Calculated properties

Li3MoO4 (space group P-1), temperature: 300 / Boltzmann equation in r2SCAN / average lattice thermal conductivity at 300 K (r2SCAN): 4.31 W m-1 K-1 / minimum principal component of κ_ph(300 K) from the BTE at the r²SCAN level: 3.64 W m-1 K-1 / ratio of maximum to minimum directional lattice thermal conductivity at 300 K from the Boltzmann transport equation with the r2SCAN functional: 1.43 / r2SCAN BTE mode-averaged phonon linewidth normalized by frequency at 300 K: 4.14 % / relative coherence contribution to the lattice thermal conductivity at 300 K (BTE, r2SCAN): 15.05 %
ordered Mg0.8Zn0.2O (space group I4/m), temperature: 300 / Boltzmann equation in r2SCAN / average lattice thermal conductivity at 300 K (r2SCAN): 18.7 W m-1 K-1 / minimum principal component of κ_ph(300 K) from the BTE at the r²SCAN level: 18.69 W m-1 K-1 / ratio of maximum to minimum directional lattice thermal conductivity at 300 K from the Boltzmann transport equation with the r2SCAN functional: 1.00 / r2SCAN BTE mode-averaged phonon linewidth normalized by frequency at 300 K: 1.40 % / relative coherence contribution to the lattice thermal conductivity at 300 K (BTE, r2SCAN): 4.00 %
ZnSnSb2 (zinc tin antimonide) (space group I-42d), temperature: 300 / Boltzmann equation in r2SCAN / average lattice thermal conductivity at 300 K (r2SCAN): 12.42 W m-1 K-1 / minimum principal component of κ_ph(300 K) from the BTE at the r²SCAN level: 12.19 W m-1 K-1 / ratio of maximum to minimum directional lattice thermal conductivity at 300 K from the Boltzmann transport equation with the r2SCAN functional: 1.03 / r2SCAN BTE mode-averaged phonon linewidth normalized by frequency at 300 K: 0.80 % / relative coherence contribution to the lattice thermal conductivity at 300 K (BTE, r2SCAN): 1.26 %; vs experiment: thermal conductivity = 4.1 W/(m K) (polycrystal, 85% dense, 295 K, less the electrons' part, laser flash)
TiSnO4 (space group P-421m), temperature: 300 / Boltzmann equation in r2SCAN / average lattice thermal conductivity at 300 K (r2SCAN): 7.74 W m-1 K-1 / minimum principal component of κ_ph(300 K) from the BTE at the r²SCAN level: 7.32 W m-1 K-1 / ratio of maximum to minimum directional lattice thermal conductivity at 300 K from the Boltzmann transport equation with the r2SCAN functional: 1.09 / r2SCAN BTE mode-averaged phonon linewidth normalized by frequency at 300 K: 3.42 % / relative coherence contribution to the lattice thermal conductivity at 300 K (BTE, r2SCAN): 8.93 %
La2GaN3 (space group C2/c), temperature: 300 / Boltzmann equation in r2SCAN / average lattice thermal conductivity at 300 K (r2SCAN): 2.71 W m-1 K-1 / minimum principal component of κ_ph(300 K) from the BTE at the r²SCAN level: 2.60 W m-1 K-1 / ratio of maximum to minimum directional lattice thermal conductivity at 300 K from the Boltzmann transport equation with the r2SCAN functional: 1.10 / r2SCAN BTE mode-averaged phonon linewidth normalized by frequency at 300 K: 2.85 % / relative coherence contribution to the lattice thermal conductivity at 300 K (BTE, r2SCAN): 16.17 %
Ba3Ta6Si4O26 (space group P-62m), temperature: 300 / Boltzmann equation in r2SCAN / average lattice thermal conductivity at 300 K (r2SCAN): 3.46 W m-1 K-1 / r2SCAN BTE mode-averaged phonon linewidth normalized by frequency at 300 K: 2.33 % / relative coherence contribution to the lattice thermal conductivity at 300 K (BTE, r2SCAN): 16.12 %
Zn3BeS4 (space group I-42m), temperature: 300 / Boltzmann equation in r2SCAN / average lattice thermal conductivity at 300 K (r2SCAN): 18.92 W m-1 K-1 / minimum principal component of κ_ph(300 K) from the BTE at the r²SCAN level: 18.52 W m-1 K-1 / ratio of maximum to minimum directional lattice thermal conductivity at 300 K from the Boltzmann transport equation with the r2SCAN functional: 1.07 / r2SCAN BTE mode-averaged phonon linewidth normalized by frequency at 300 K: 0.75 % / relative coherence contribution to the lattice thermal conductivity at 300 K (BTE, r2SCAN): 0.55 %
AlSiCN (space group Pmn21), temperature: 300 / Boltzmann equation in r2SCAN / average lattice thermal conductivity at 300 K (r2SCAN): 255.4 W m-1 K-1 / minimum principal component of κ_ph(300 K) from the BTE at the r²SCAN level: 234.45 W m-1 K-1 / ratio of maximum to minimum directional lattice thermal conductivity at 300 K from the Boltzmann transport equation with the r2SCAN functional: 1.26 / r2SCAN average phonon linewidth-to-frequency ratio at 300 K: 0.2 % / relative coherence contribution to the lattice thermal conductivity at 300 K (BTE, r2SCAN): 0.04 %
La2Zr2O7 (space group Fd-3m), temperature: 300 / Boltzmann equation in r2SCAN / average lattice thermal conductivity at 300 K (r2SCAN): 2.32 W m-1 K-1 / minimum principal component of κ_ph(300 K) from the BTE at the r²SCAN level: 2.32 W m-1 K-1 / ratio of maximum to minimum directional lattice thermal conductivity at 300 K from the Boltzmann transport equation with the r2SCAN functional: 1.00 / r2SCAN BTE mode-averaged phonon linewidth normalized by frequency at 300 K: 4.61 % / relative coherence contribution to the lattice thermal conductivity at 300 K (BTE, r2SCAN): 24.14 %; vs experiment: thermal conductivity = 1.55 W/(m K) (pyrochlore, approximate, at elevated temperature up to about 800 C)
CoPd2F9 (space group P-3), temperature: 300 / Boltzmann equation in r2SCAN (remark: without scattering by spins) / average lattice thermal conductivity at 300 K (r2SCAN): 8.5 W m-1 K-1 / minimum principal component of κ_ph(300 K) from the BTE at the r²SCAN level: 7.39 W m-1 K-1 / ratio of maximum to minimum directional lattice thermal conductivity at 300 K from the Boltzmann transport equation with the r2SCAN functional: 1.46
ScGaO3 (space group C2/m), temperature: 300 / Boltzmann equation in r2SCAN / average lattice thermal conductivity at 300 K (r2SCAN): 22.5 W m-1 K-1 / minimum principal component of κ_ph(300 K) from the BTE at the r²SCAN level: 16.16 W m-1 K-1 / ratio of maximum to minimum directional lattice thermal conductivity at 300 K from the Boltzmann transport equation with the r2SCAN functional: 2.03 / r2SCAN BTE mode-averaged phonon linewidth normalized by frequency at 300 K: 0.99 % / relative coherence contribution to the lattice thermal conductivity at 300 K (BTE, r2SCAN): 1.31 %
GeVO4 (space group I41md), temperature: 300 / Boltzmann equation in r2SCAN (remark: without scattering by spins) / average lattice thermal conductivity at 300 K (r2SCAN): 16.15 W m-1 K-1 / minimum principal component of κ_ph(300 K) from the BTE at the r²SCAN level: 15.04 W m-1 K-1 / ratio of maximum to minimum directional lattice thermal conductivity at 300 K from the Boltzmann transport equation with the r2SCAN functional: 1.22
Mg2HgZn2Se5 (space group C2), temperature: 300 / Boltzmann equation in r2SCAN / average lattice thermal conductivity at 300 K (r2SCAN): 2.65 W m-1 K-1 / minimum principal component of κ_ph(300 K) from the BTE at the r²SCAN level: 2.48 W m-1 K-1 / ratio of maximum to minimum directional lattice thermal conductivity at 300 K from the Boltzmann transport equation with the r2SCAN functional: 1.14 / r2SCAN BTE mode-averaged phonon linewidth normalized by frequency at 300 K: 1.70 % / relative coherence contribution to the lattice thermal conductivity at 300 K (BTE, r2SCAN): 4.03 %
CdZn2Te3 (space group Imm2), temperature: 300 / Boltzmann equation in r2SCAN / average lattice thermal conductivity at 300 K (r2SCAN): 6.96 W m-1 K-1 / minimum principal component of κ_ph(300 K) from the BTE at the r²SCAN level: 6.60 W m-1 K-1 / ratio of maximum to minimum directional lattice thermal conductivity at 300 K from the Boltzmann transport equation with the r2SCAN functional: 1.13 / r2SCAN average phonon linewidth-to-frequency ratio at 300 K: 1.2 % / relative coherence contribution to the lattice thermal conductivity at 300 K (BTE, r2SCAN): 1.06 %
Zn2GeS4 (space group I-4), temperature: 300 / Boltzmann equation in r2SCAN / average lattice thermal conductivity at 300 K (r2SCAN): 11.11 W m-1 K-1 / minimum principal component of κ_ph(300 K) from the BTE at the r²SCAN level: 10.23 W m-1 K-1 / ratio of maximum to minimum directional lattice thermal conductivity at 300 K from the Boltzmann transport equation with the r2SCAN functional: 1.13 / r2SCAN BTE mode-averaged phonon linewidth normalized by frequency at 300 K: 0.95 % / relative coherence contribution to the lattice thermal conductivity at 300 K (BTE, r2SCAN): 0.65 %
Mn7F16 (space group C2/m), temperature: 300 / Boltzmann equation in r2SCAN (remark: without scattering by electrons or spins) / average lattice thermal conductivity at 300 K (r2SCAN): 2.43 W m-1 K-1 / minimum principal component of κ_ph(300 K) from the BTE at the r²SCAN level: 1.79 W m-1 K-1 / ratio of maximum to minimum directional lattice thermal conductivity at 300 K from the Boltzmann transport equation with the r2SCAN functional: 1.61
PtSnO4 (space group P2/m), temperature: 300 / Boltzmann equation in r2SCAN / average lattice thermal conductivity at 300 K (r2SCAN): 28.63 W m-1 K-1 / minimum principal component of κ_ph(300 K) from the BTE at the r²SCAN level: 20.06 W m-1 K-1 / ratio of maximum to minimum directional lattice thermal conductivity at 300 K from the Boltzmann transport equation with the r2SCAN functional: 2.16 / r2SCAN BTE mode-averaged phonon linewidth normalized by frequency at 300 K: 0.92 % / relative coherence contribution to the lattice thermal conductivity at 300 K (BTE, r2SCAN): 0.72 %
Sn5Te6 (space group C2/m), temperature: 300 / Boltzmann equation in r2SCAN (remark: without scattering by electrons; metallic, and in good metals electrons carry most of the heat; the lattice part leaves out scattering by electrons, so may be too high) / average lattice thermal conductivity at 300 K (r2SCAN): 1.12 W m-1 K-1 / minimum principal component of κ_ph(300 K) from the BTE at the r²SCAN level: 0.92 W m-1 K-1 / ratio of maximum to minimum directional lattice thermal conductivity at 300 K from the Boltzmann transport equation with the r2SCAN functional: 1.55
ordered Hg0.2Cd0.8Te (space group I-4), temperature: 300 / Boltzmann equation in r2SCAN / average lattice thermal conductivity at 300 K (r2SCAN): 1.56 W m-1 K-1 / minimum principal component of κ_ph(300 K) from the BTE at the r²SCAN level: 1.40 W m-1 K-1 / ratio of maximum to minimum directional lattice thermal conductivity at 300 K from the Boltzmann transport equation with the r2SCAN functional: 1.17 / r2SCAN BTE mode-averaged phonon linewidth normalized by frequency at 300 K: 4.09 % / relative coherence contribution to the lattice thermal conductivity at 300 K (BTE, r2SCAN): 6.85 %
Sr2ScNbO6 (space group P21/c), temperature: 300 / Boltzmann equation in r2SCAN / average lattice thermal conductivity at 300 K (r2SCAN): 3.19 W m-1 K-1 / minimum principal component of κ_ph(300 K) from the BTE at the r²SCAN level: 3.06 W m-1 K-1 / ratio of maximum to minimum directional lattice thermal conductivity at 300 K from the Boltzmann transport equation with the r2SCAN functional: 1.08 / r2SCAN BTE mode-averaged phonon linewidth normalized by frequency at 300 K: 3.20 % / relative coherence contribution to the lattice thermal conductivity at 300 K (BTE, r2SCAN): 21.00 %
kesterite copper zinc germanium selenide, temperature: 300 / Boltzmann equation in r2SCAN / average lattice thermal conductivity at 300 K (r2SCAN): 6.39 W m-1 K-1 / minimum principal component of κ_ph(300 K) from the BTE at the r²SCAN level: 6.36 W m-1 K-1 / ratio of maximum to minimum directional lattice thermal conductivity at 300 K from the Boltzmann transport equation with the r2SCAN functional: 1.01 / r2SCAN BTE mode-averaged phonon linewidth normalized by frequency at 300 K: 2.22 % / relative coherence contribution to the lattice thermal conductivity at 300 K (BTE, r2SCAN): 2.00 %; vs experiment: Cu2ZnGeSe4 (phase not stated): thermal conductivity = 3.21 W/(m K) (300 K)
spinel zinc cobaltite, temperature: 300 / Boltzmann equation in r2SCAN / average lattice thermal conductivity at 300 K (r2SCAN): 57.78 W m-1 K-1 / minimum principal component of κ_ph(300 K) from the BTE at the r²SCAN level: 57.78 W m-1 K-1 / ratio of maximum to minimum directional lattice thermal conductivity at 300 K from the Boltzmann transport equation with the r2SCAN functional: 1.00 / r2SCAN BTE mode-averaged phonon linewidth normalized by frequency at 300 K: 0.32 % / relative coherence contribution to the lattice thermal conductivity at 300 K (BTE, r2SCAN): 1.17 %
Cu2CdSnTe2Se2 (space group C2), temperature: 300 / Boltzmann equation in r2SCAN (remark: without scattering by electrons) / average lattice thermal conductivity at 300 K (r2SCAN): 4.06 W m-1 K-1 / minimum principal component of κ_ph(300 K) from the BTE at the r²SCAN level: 3.79 W m-1 K-1 / ratio of maximum to minimum directional lattice thermal conductivity at 300 K from the Boltzmann transport equation with the r2SCAN functional: 1.11
Sc3Ga5O12 (space group Pm), temperature: 300 / Boltzmann equation in r2SCAN / average lattice thermal conductivity at 300 K (r2SCAN): 12.56 W m-1 K-1 / minimum principal component of κ_ph(300 K) from the BTE at the r²SCAN level: 7.84 W m-1 K-1 / ratio of maximum to minimum directional lattice thermal conductivity at 300 K from the Boltzmann transport equation with the r2SCAN functional: 2.45 / r2SCAN average phonon linewidth-to-frequency ratio at 300 K: 1.3 % / relative coherence contribution to the lattice thermal conductivity at 300 K (BTE, r2SCAN): 3.81 %